Task: estimate the SCAN result for α-SnS (Pnma) (remark: doubtful: the result may owe much to the strain of another method's geometry).
Answer: calculated bandgap 1.13 eV
Experimentally, SnS (Pnma) has a band gap of 1.07 eV.

Q: What does HSEsol give for MoPt (P4/nmm)?
A: The calculated bandgap is 0.00 eV.

Task: estimate the r2SCAN meta-GGA result for H₄SnNCl₃ (R3) (P = 1.5 GPa).
Answer: calculated bandgap 1.64 eV

Q: What does HISS give for TaNi₆Tl (P4/mmm)?
A: The calculated bandgap is 0.00 eV.

Q: What does r2SCAN+rVV10 give for NiSi₂ (Fm-3m) (ε_biax = -1.5% in the (110) plane)?
A: The calculated bandgap is 0.00 eV.

Q: What does HISS+SOC give for Pb₄S₂SeTe (P4mm) (remark: doubtful: the k-points may have missed a band edge, or a crossing of bands)?
A: The calculated bandgap is 0.34 eV.

Task: estimate the GW (G0W0 from HSE06) result for ScGa₂Al₂N₅ (R3m) (ε_biax = -0.5% in the (0001) plane).
Answer: calculated bandgap 4.15 eV

Q: What does GW (G0W0 from LDA) give for RbLiS (P4/nmm)?
A: The calculated bandgap is 4.57 eV.

Q: What does r2SCAN+rVV10 give for SrCu2F6 (P-31m)?
A: The calculated bandgap is 0.00 eV.

Q: What does LAK give for Sc2HfIr2 (P-3m1)?
A: The calculated bandgap is 0.00 eV.

Task: estimate the DFT (PBEsol) result for Pb2Ga2O5 (Ima2).
Answer: calculated bandgap 0.88 eV

Q: What does r2SCAN meta-GGA give for Rb₅AuI₄ (I4/mmm) ((001)-plane biaxial strain: +1.5%, cell clamped out of plane)?
A: The calculated bandgap is 3.36 eV.

Q: What does DD-RSH-CAM give for Sr₆Bi₃IBr₂ (C2/m) (ε_biax = +1.5% in the (001) plane)?
A: The calculated bandgap is 1.66 eV.

Q: What does HSEsol give for NaLi2AcP2 (P-3m1)?
A: The calculated bandgap is 1.39 eV.

Q: What does PBEsol+DMFT give for PdTeSe (P3m1)?
A: The calculated bandgap is 0.00 eV.

Q: What does HISS give for NiC₂N₂SeS (Cm) (uniaxial [010] strain of +3%)?
A: The calculated bandgap is 3.18 eV.

Q: What does GW (G0W0 from r2SCAN) give for SnSiSe₃ (P2₁/c)?
A: The calculated bandgap is 2.36 eV.

Task: estimate the DFT (PBEsol) result for CaSnTe₂ (P4/mmm).
Answer: calculated bandgap 0.21 eV

Q: What does HISS give for BaTiSe₃ (P4mm) (remark: doubtful)?
A: The calculated bandgap is 0.24 eV.
Experimentally, BaTiSe3 (P31c) has a band gap of 0.2 eV (lowest absorption edge in polarised infrared transmission).

Task: estimate the HSE06 hybrid DFT result for Mg₂Hg₃Zn₃Se₈ (P3m1) (lattice fixed to that of Mg₂Hg₃Zn₃S₈).
Answer: calculated bandgap 1.08 eV

Task: estimate the HSE06 hybrid DFT result for LiGeTaO₅ (C2/c).
Answer: calculated bandgap 5.16 eV

Task: estimate the DD-r2SCANH result for Ag₃CuCl₄ (I-42m) (ε_biax = +3.6% in the (100) plane).
Answer: calculated bandgap 3.06 eV

Task: estimate the GW (G0W0 from r2SCAN) result for SrNa2SiSSe3 (Cm).
Answer: calculated bandgap 3.93 eV

Task: estimate the HSE03 result for Li2LaAlO4 (I-42m).
Answer: calculated bandgap 6.32 eV